{"formula": "B2Mo2Zr", "sg": "I4/mmm", "xc": "SevenNet-0 (machine-learned potential)", "min. optical phonon freq. at Γ (imag. as negative) [cm^-1]": 80.65}
{"formula": "Ga2Se2Te", "sg": "I41md", "measured": "volume 28.26 Å³/atom (diffraction)", "xc": "DFT-LDA", "average volume per atom [Å³/atom]": 27.5}
{"formula": "B3AlP3Sb", "sg": "Cm", "xc": "DFT-LDA", "remark": "doubtful: the gap is so narrow that the bands may be inverted", "hole effective mass mh* harmonically averaged over directions [m_0]": 0.279}
{"formula": "NiAs-type IrSn", "sg": "P63/mmc", "case": "+1% biaxial strain in the (11-20) plane", "measured": "unstrained IrSn (B8_1, P63/mmc): a = 3.98 Å", "xc": "r2SCAN meta-GGA", "a-axis length [angstrom]": 4.009, "lattice parameter c [angstrom]": 5.685, "ρ_calc [g/cm3]": 13.21, "average nearest-neighbor distance [angstrom]": 2.703, "minimum first-shell distance around Ir [angstrom]": 2.703, "longest Ir–X distance (X = first-shell neighbor) [angstrom]": 2.843}